Computed values

Formula & Space group & Functional & Remark & Total magnetic moment per atom [μ_B/atom] & experiment \\
\hline
aluminum tungsten oxide (AlW3O8) & P-1 & r2SCAN+U & - & 0.0 & - \\
LuCoO3 perovskite & Pnma & DFT-r2SCAN & - & 0.0 & - \\
cubic GaN & - & DFT-r2SCAN & - & 0.0 & - \\
CdI2-type ZrTe2 & - & optB86b-vdW & - & 0.0 & - \\
MoErO4Br & P-1 & DFT-HSE06 & 4f moments left out & 0.0 & - \\
baddeleyite-type NbON & P21/c & r2SCAN+rVV10 & - & 0.0 & - \\
RbNa2ScCl6 & C2 & r2SCAN+rVV10 & - & 0.0 & - \\
Ni8Ge2B3 & Pmmn & DFT-r2SCAN & - & 0.0 & - \\
Ta3Ni7 intermetallic & P-1 & r2SCAN+rVV10 & - & 0.0 & - \\
copper mercury indium telluride (CuHgInTe3) & Cm & HSE06+D3 & - & 0.0 & - \\
Nb2Rh5 intermetallic & Cmmm & DFT-r2SCAN & - & 0.0 & - \\
Hf2NbSn & Cmcm & DFT-r2SCAN & - & 0.0 & - \\
calcite LuBO3 & R-3c & DFT-r2SCAN & - & 0.0 & - \\
thallium mercury tin telluride (Tl2HgSnTe4) & I-42m & DFT-r2SCAN & - & 0.0 & - \\
Sc3MgCu4 intermetallic & R-3m & DFT-r2SCAN & - & 0.0 & - \\
L10 NiPt & P4/mmm & DFT-r2SCAN & - & 0.6 & Ni0.5Pt0.5 (alloy, Fm-3m): saturation moment per atom = 0.22 μB (average moment per atom) \\